compound	space group	case	method	remark	result	measured
orthorhombic VOCl (vanadium oxymonochloride)	Pmmn	nanosheet, 2 ML	r²SCAN+D3(BJ)	-	mean distance to the closest neighbouring atom 2.098 Å; distance between the outermost atomic planes 13.15 Å; average spacing between adjacent layers 7.917 Å	-
orthorhombic ordered Zr0.5Ti0.5Si	Pmc2_1	neutral Ti-on-Zr antisite, 32-atom cell, chemical potentials of the pure elements	MACE-MPA-0 (machine-learned potential)	-	formation energy E_f 0.40 eV	-
cubic ordered In0.75Ga0.25N	P-43m	-	DFT-PBE	-	transverse wave speed c_T in a polycrystalline solid 3.039 km/s; Debye temperature derived from elastic moduli 410.7 K	-
CdCl2	R-3m	sheet, 5 layers	LDA (VWN)	-	calculated smallest valence-to-conduction band gap at the same k-point 3.345 eV	bulk CdCl2 (R-3m): band gap 6.4 eV (single crystal, near-normal-incidence reflectance)
orthorhombic Ga2AlAs3	Imm2	neutral Ga self-interstitial, 30-atom cell, chemical potentials of the pure elements	DFT-PBE	doubtful	formation energy E_f 2.51 eV	-
orthorhombic BAlAsSb	Pmm2	neutral vacancy on the B sublattice, 32-atom cell, chemical potentials of the pure elements	PET-OMAD-S (machine-learned potential)	-	formation energy E_f -0.52 eV	-
CrB-type calcium monosilicide(001) slab	-	film thickness 7.7 Å	PET-OMat-S (machine-learned potential)	-	surface energy γ 0.84 J/m²	-
1T-SnSSe	-	-	HSE06@PBE	-	calculated electronic band gap 1.40 eV	SnSSe (alloy, P-3m1): band gap 1.59 eV (nanostructure, diffuse reflectance)
monoclinic Al6PSb4As	Pm	-	DFT-PBEsol	-	heat of formation -0.20 eV per atom	-
rhombohedral MnNiTi2O6	R3	Hf dopant on a Ti site (site 1 of 2), 1 out of 8	DFT-PBEsol	not the ground state; doubtful	substitution energy -0.80 eV	-
PdPt2Co3O6	C2/m	(010) surface, 12.7 Å film	DFT-PBEsol	-	net magnetic moment μ 0.10 μ_B/atom	-
orthorhombic RuCo3Ni2	Pmmm	-	PET-OMat-S (machine-learned potential)	-	V/N 11.4 Å³/atom	-
BeSiP2	R3m	neutral Be vacancy, 52-atom cell	mBJ	doubtful	cell spin magnetic moment 0.001 Bohr magnetons	-
tetragonal Ni2FePt	P4/mmm	-	DFT-PBE	-	DOS near E_F (about ±0.4 eV) 0.912 states/eV per atom; spin polarisation in the vicinity of the Fermi level -50.22 %; largest local magnetic moment (spin contribution) 2.984 Bohr magnetons	-
wurtzite magnesium telluride(10-10) slab	P6_3mc	film thickness 12.0 Å	PBE+D3(BJ)	-	conduction band minimum below the vacuum level 3.39 eV	-
orthorhombic Ge2N2O(010) slab	Cmc2_1	film thickness 5.8 Å	PBE+D3(BJ)	doubtful: it includes the strain energy of another functional's geometry	surface energy γ 1.63 J/m²	-
orthorhombic TiNbSi2(100) slab	Immm	film thickness 7.2 Å	DFT-PBE	-	DOS near E_F (about ±0.2 eV) 0.694 states/eV per atom	-
orthorhombic ZrSi2 (zirconium disilicide)	Cmcm	(001) slab, film thickness 5.5 Å	DFT-r2SCAN	doubtful: it includes the strain energy of another functional's geometry	surface energy γ 1.70 J/m²	-
hexagonal ZrCrN2	P-6m2	-	DFT-PBE	-	net magnetic moment μ 0.44 μ_B/atom	-
monoclinic ordered Zr0.5Ti0.5GeSi(100) slab	C2	film thickness 8.7 Å	DFT-PBEsol	-	WF 4.07 eV	-
trigonal Pt2Al3(10-10) slab	P-3m1	film thickness 11.0 Å	PET-OMat-S (machine-learned potential)	-	surface energy γ 1.78 J/m²	-
Ga4SbAs3	P3m1	neutral Ga vacancy (site 4 of 4), 32-atom cell	RPBE+D3	-	calculated energy gap between occupied and unoccupied states 0.000 eV	-
tetragonal ordered KTa0.5Nb0.5O3	P4/mmm	neutral O self-interstitial, 30-atom cell, chemical potentials of the pure elements	DFT-PBEsol	-	formation energy E_f 4.55 eV	-
D03 TaW3(110) slab	-	film thickness 6.7 Å	DFT (LDA)	doubtful	DOS near E_F (about ±0.2 eV) 0.997 states/eV per atom	-
tetragonal Cd3SSe2(100) slab	I-4m2	film thickness 4.3 Å	HSE06@PBE	-	conduction band minimum below the vacuum level 3.59 eV	-
rhombohedral Al2O3 (aluminum(III) oxide)	R3m	Cl dopant on an O site (site 2 of 3), 1 out of 21	DFT-PBEsol	doubtful	substitution energy 6.55 eV	-
cubic ordered ScAuSn0.25Ge0.75	P-43m	-	DFT-PBEsol	-	arithmetic mean of the Voigt and Reuss shear moduli 46.14 GPa; Hill Young's modulus E_H 120.9 GPa; max. Γ phonon freq. (computed cell) 255.4 1/cm; mixing energy relative to ScAuSn and ScAuGe in the F-43m structure 10.59 meV/atom; ν_VRH 0.310; aggregate compressional wave velocity V_P 4.355 km/s	-
Pd4TeSe3S4	P1	-	DFT-PBEsol	-	heat of formation -0.29 eV per atom	-
triclinic YScAlN3	P1	neutral vacancy on the Y sublattice (site 2 of 2), periodic cell with 24 atoms	DFT-r2SCAN	-	cell spin magnetic moment 2.905 Bohr magnetons	-
trigonal ScAl2N3(10-10) slab	P-3m1	film thickness 9.1 Å	DFT-PBEsol	-	conduction band minimum below the vacuum level 2.77 eV	-
C14 Mg2Y	P6_3/mmc	neutral vacancy on the Mg sublattice (site 1 of 2), 36-atom host supercell, Y-rich regime	DFT-PBEsol	-	formation energy E_f 1.16 eV	-
monoclinic InGa5Se4S2	Cm	nanosheet, 2 ML	PBE+D3(BJ)	doubtful	m_h* (harmonic average over directions) 3.881 m₀	-